{"formula": "Mg3Au2In", "sg": "Pmc21", "xc": "r2SCAN meta-GGA", "density [g/cm³]": 8.22, "energy above competing phases [meV/atom]": 32, "cohesive energy [eV/atom]": 2.85, "states at Fermi level [per eV per atom]": 0.27}
{"formula": "UHfZr2N4", "sg": "R3m", "xc": "r2SCAN meta-GGA", "shear modulus [GPa]": 147, "Young's modulus [GPa]": 367}
{"formula": "La2RhSi3", "sg": "P6/mmm", "xc": "r2SCAN meta-GGA", "bulk modulus [GPa]": 100}
{"formula": "HfWTc2", "sg": "Fm-3m", "case": "(110) surface", "xc": "r2SCAN meta-GGA", "surface energy [J/m²]": 3.0}
{"formula": "ordered Mg0.25Cd0.25Zn0.5S", "sg": "I-4", "xc": "r2SCAN+rVV10, without spin-orbit coupling, over all directions", "mean electron mass [electron masses]": 0.22}
{"formula": "Os3Te8", "sg": "R-3", "xc": "r2SCAN+rVV10", "volume [Å³ per atom]": 25}
{"formula": "(111) La3YO6 surface", "sg": "Ia-3", "xc": "HSE06, as a correction to r2SCAN", "electron affinity by HSE06 [eV]": 1.40, "ionisation energy by HSE06 at the most stable face [eV]": 5.95}
{"formula": "FeB", "sg": "Cmcm", "lab value": "FeB (Pnma): volume 8.23 Å³/atom (300 K, diffraction)", "xc": "r2SCAN meta-GGA", "volume [Å³ per atom]": 8}
{"formula": "ZrCu2P2", "sg": "P-3m1", "xc": "r2SCAN meta-GGA", "net moment [μB per atom]": 0.0}
{"formula": "Sn3O4", "sg": "P42/mbc", "xc": "r2SCAN meta-GGA", "volume [Å³ per atom]": 17}
{"formula": "(11-21) HfFeGe surface", "sg": "P-62m", "xc": "r2SCAN meta-GGA", "adsorption energy of H by r2SCAN [eV]": -1.112}
{"formula": "(110) ZrSi2O6 surface", "sg": "C2/c", "xc": "r2SCAN meta-GGA", "ionization potential [eV]": 7.2}
{"formula": "YInO3", "sg": "P63cm", "xc": "r2SCAN meta-GGA", "electronic permittivity by r2SCAN": 4.05}
{"formula": "(0001) GeAs4Te7 surface", "sg": "P-3m1", "xc": "r2SCAN meta-GGA", "surface energy [J/m²]": 0.1}
{"formula": "(10-14) SrHfSb2 surface", "sg": "R-3m", "xc": "the study of adsorption in HSE06+D4 (starting from r2SCAN's structures)", "adsorption energy of H by HSE06+D4 [eV]": 0.48, "adsorption energy of S by HSE06+D4 [eV]": -1.03, "adsorption energy of H less that of S by HSE06+D4 [eV]": 1.51}
{"formula": "Sr4TiSn5O16", "sg": "Cm", "xc": "r2SCANh", "volume [Å³ per atom]": 15}
{"formula": "Ce3Pt4", "sg": "R-3", "xc": "r2SCAN meta-GGA", "energy of formation [eV per atom]": -1.2}
{"formula": "Ta2MoIr", "sg": "Fm-3m", "case": "pH: 7", "xc": "a Pourbaix diagram (r2SCAN, with tabulated energies of ions and oxides)", "driving force to decompose in water at pH 7 and 1.23 V [eV per atom]": 6.87, "share of its atoms other than O and H that dissolve or leave as gas at pH 7 and 1.23 V [%]": 21, "volume of the solids with oxygen that it turns into at pH 7 and 1.23 V, over its own": 2.1}
{"formula": "Zn2Mo3O8", "sg": "P63mc", "xc": "r2SCAN meta-GGA", "density [g/cm³]": 6.36, "energy above competing phases [meV/atom]": -31, "cohesive energy [eV/atom]": 5.27}
{"formula": "Zn3(AsO4)2", "sg": "P21/c", "xc": "an optimally tuned hybrid (PBE-based)", "tuned share of exact exchange at short range [%]": 29.4, "spread of the Wannier function that it's tuned on [Å²]": 0.93}
{"formula": "La2(CN2)3", "sg": "C2/m", "xc": "r2SCAN meta-GGA", "density [g/cm³]": 4.00, "energy above competing phases [meV/atom]": -335, "cohesive energy [eV/atom]": 6.33}
{"formula": "SnP2S6", "sg": "R3", "xc": "r2SCAN+rVV10", "energy of formation [eV per atom]": -0.4}
{"formula": "(10-1) Y6CN2 surface", "sg": "C2/m", "xc": "r2SCAN+rVV10", "surface energy [J/m²]": 1.2}
{"formula": "(131) ThSn2 surface", "sg": "Cmcm", "xc": "r2SCAN meta-GGA", "surface energy [J/m²]": 1.0}